Cd2Zn3Se3Te2 (No. 160)
functional: WC
remark: doubtful: it includes the strain energy of another functional's geometry
formation energy per atom: -0.4 eV atom⁻¹

Mo3SnS7Te (P3m1), +0.5% uniaxial strain along [1-100]
functional: PBEsol
DOS within ~0.4 eV of EF: 0.103 states/eV per atom

K3RbCl4F4 (No. 38)
functional: r2SCAN
calculated band gap: 3.2 eV

antiperovskite Mn4N (Pm-3m)
functional: HSE06
magnetic moment per atom: 3.1 μ_B/atom
measured: saturation moment per atom 0.22 μB

Sn2OFI (No. 67)
functional: SevenNet-l3i5+D3(BJ) (machine-learned potential)
Debye temperature from elastic constants: 195.2 K

LiCuGa2Se2S2 (No. 5)
functional: HSE06
average volume per atom: 21 A^3/atom

BaLaH5 (No. 15)
functional: mTASK
electron effective mass m*: 1.54 m_e

PtGe2 (No. 58)
functional: LDA
average volume per atom: 17 A^3/atom
measured: volume 17.39 Å³/atom (diffraction)

CoW (Pm-3m)
functional: HSE06
remark: not the ground state; without LO-TO splitting
highest Γ-point phonon frequency: 248 cm-1

Al2Rh (No. 47)
functional: r2SCAN
average volume per atom: 14 A^3/atom

Tl2SnMg2Te4 (C2/m)
functional: MS0
hole eff. mass (directional harmonic avg.): 0.285 m_e

LiIn2SbTe2 (I-4m2)
functional: TM
average volume per atom: 33 A^3/atom

CoSnCl5F (No. 1)
functional: PBEsol
remark: without LO-TO splitting
highest Γ-point phonon frequency: 385 cm-1

LuTiGa (No. 129)
functional: r2SCAN
formation energy per atom: -0.5 eV atom⁻¹

MgAlIn2 (No. 119)
functional: PBEsol
formation energy per atom: 0.0 eV atom⁻¹

NbZnI4 (No. 12)
functional: r²SCAN+D3(BJ)
average volume per atom: 32 A^3/atom